Simulation summary

PBE+U predicts that FeHgO10V3 (C2/m, no. 12) has a lattice parameter a of 23.07 Å, a unit-cell parameter b of 3.729 Å, a lattice parameter c of 9.825 Å and a β (conventional cell) of 93.70 °.
As measured, GeBr4 (P21/c) has a = 10.183, b = 6.779, c = 10.292 Å (single crystal, 93 K, single-crystal X-ray diffraction, on the paper's own axes). r2SCAN+D3(BJ) predicts that GeBr4 (P21/c) (at 3 GPa) has a lattice parameter a of 9.457 Å, a unit-cell parameter b of 6.351 Å, a lattice parameter c of 9.533 Å, a volumetric mass density of 4.642 g/cc, an average nearest-neighbor distance of 2.269 Å and a shortest bond length from Br to its first coordination sphere of 2.266 Å.
In experiments on FeCl2 (CdCl2 type, R-3m), the density is 3.16 g/cm³ (artificial material). rev-vdW-DF2 gives iron(II) chloride (FeCl2) (C2/m, no. 12) (remark: not the ground state) a lattice parameter a of 6.214 Å, a unit-cell parameter b of 3.444 Å, a lattice parameter c of 6.132 Å, a volumetric mass density of 3.410 g/cc, an average nearest-neighbor distance of 2.449 Å and a β (conventional cell) of 109.8 °.
LDA predicts that Ge9Si (R3m, no. 160) has a lattice parameter a of 3.965 Å, a lattice parameter c of 48.52 Å, a volumetric mass density of 5.140 g/cc, an average nearest-neighbor distance of 2.420 Å, a shortest bond length from Ge to its first coordination sphere of 2.387 Å and a first-shell Ge bond distance (max.) of 2.443 Å.